With LDA, we obtain for GdRh2Si2 (space group I4/mmm) (remark: in its own antiferromagnetic order) a total magnetic moment per atom of 0.00 μ_B/atom.
Calculations on Ba4Ru3O10 (space group Cmce) with r2SCANh (remark: in its own antiferromagnetic order) yield a total magnetic moment per atom of 0.00 μ_B/atom.
With BLYP, we obtain for NaCl-type thulium monotelluride (explicit 4f valence electrons) a total magnetic moment per atom of 0.54 μ_B/atom.
Calculations on C15 ZrFe2 (space group Fd-3m) with vdW-DF-cx yield a total magnetic moment per atom of 1.00 μ_B/atom. When it is measured, the net moment is 1.05 μB/atom (at 4.2 K).
Calculations on europium (Eu) (space group Im-3m) with optB88-vdW (remark: in its own antiferromagnetic order) yield a total magnetic moment per atom of 0.00 μ_B/atom.
Calculations on lawrencite (FeCl2) (space group R-3m) with LAK (remark: in its own antiferromagnetic order) yield a total magnetic moment per atom of 0.00 μ_B/atom. As measured, it has a saturation moment per atom of 1.467 μB (single crystal, in a saturating field, 4.2 K, saturation magnetisation above the metamagnetic transition).
With revPBE+D3, we obtain for perovskite potassium nickel trifluoride (remark: in its own antiferromagnetic order) a total magnetic moment per atom of 0.00 μ_B/atom.
With r2SCAN-L, we obtain for molybdenum pentafluoride (MoF5) (space group C2/m) (remark: in its own antiferromagnetic order) a total magnetic moment per atom of 0.00 μ_B/atom.